With r²SCAN, we obtain for VZrCSi [P4/mmm] a near-Fermi-level density of states (DOS, window half-width ≈ 0.2 eV) of 0.593 states/eV per atom and a Fermi-surface average of v<sub>F</sub> of 3.309 10⁵ m/s.

With GGA-PBEsol, we obtain for β-lithium antimonide a calculated direct band gap of 2.450 eV. In the lab, Li3Sb (Fm-3m) shows a smallest direct gap of 3.1 eV (film, optical).

Calculations on rock salt silver chloride (relaxed from P21/m) with MACE-MPA-0 (machine-learned potential) yield an atomic volume of 22.3 Å³ per atom. When it is measured, the volume is 21.33 Å³/atom (diffraction).

Calculations on Hf<sub>2</sub>Au [I4/mmm] with r²SCAN yield an atomic volume of 20.3 Å³ per atom. In experiments on it, the volume is 20.19 Å³/atom (diffraction).

Calculations on Ta2NbN3 [P-62m] with r²SCAN yield a ρ(300 K) of 12.8 μΩ-cm.

Calculations on wurtzite cadmium selenide (P = 1.5 GPa) with GGA-PBEsol yield an atomic volume of 27.5 Å³ per atom. In the lab, CdSe (P63mc) at ambient pressure shows a volume of 28.05 Å³/atom (diffraction).

With r²SCAN, we obtain for Zr<sub>2</sub>NbCN<sub>2</sub> [I4mm] a lattice constant a of 3.228 Å, a lattice constant c of 13.72 Å, a D<sub>calc</sub> of 7.327 g cm⁻³ and an average nearest-neighbor distance ⟨d<sub>NN</sub>⟩ of 2.243 Å.

Calculations on γ-TiCu (under biaxial strain of -1.2% in the (110) plane) with GGA-PBEsol yield a strain along the (110) plane normal of 0.873 %.

With GGA-PBEsol, we obtain for ordered Ti<sub>0.5</sub>Hf<sub>0.5</sub>C [P4/mmm] (remark: without LO-TO splitting) an ω<sub>max</sub>(Γ) of 654 cm-1.

Calculations on double perovskite Cs<sub>2</sub>AgAsBr<sub>6</sub> with GGA-PBEsol yield a ν<sub>H</sub> of 0.320, a longitudinal sound speed in the polycrystalline material of 3.068 km s⁻¹, a transverse elastic wave velocity in the polycrystal of 1.579 km s⁻¹ and a Debye temperature from elastic wave velocities of 166.6 K.

With AM05, we obtain for half-Heusler TiNiGe [F-43m] an atomic volume of 14.5 Å³ per atom.

With GW (G0W0@PBE), we obtain for aluminum arsenide (uniaxial ε_[111] = +2.25%, ε<sub>⊥</sub> = 0) a calculated direct band gap of 2.435 eV. Measurements on unstrained AlAs (zincblende, F-43m) find a smallest direct gap of 3.14 eV (300 K, transmission).

Calculations on B1 strontium telluride with PET-OMAD-S (machine-learned potential) yield a Voigt–Reuss–Hill shear modulus of 20.38 GPa, a Young's modulus E in the Hill approximation of 50.55 GPa, a c<sub>11</sub> of 80.72 GPa, a c<sub>12</sub> of 8.35 GPa, a c<sub>44</sub> of 13.60 GPa and a ν<sub>H</sub> of 0.241.

Calculations on Sn4Sb3As [Pm-3m] with AM05 (remark: doubtful: it includes the strain energy of another functional's geometry) yield an energy relative to the composition-weighted average of SnAs and SnSb in their Fm-3m forms of 26.65 meV per atom.

With GGA-PBEsol, we obtain for LuAuGe [P6<sub>3</sub>mc] (under biaxial strain of +4.5% in the (0001) plane) (remark: doubtful) a ρ(300 K) of 53.9 μΩ-cm. As measured, unstrained LuAuGe (P63mc) has a resistivity of 90 μΩ cm (polycrystal, 300 K).

With MACE-MPA-0 (machine-learned potential), we obtain for TiVB2 [P4/mmm] a Voigt–Reuss–Hill shear modulus of 143.3 GPa, a Young's modulus E in the Hill approximation of 358.0 GPa, a c<sub>11</sub> of 433.8 GPa, a c<sub>12</sub> of 208.9 GPa, a c<sub>13</sub> of 78.85 GPa and a c<sub>33</sub> of 539.7 GPa.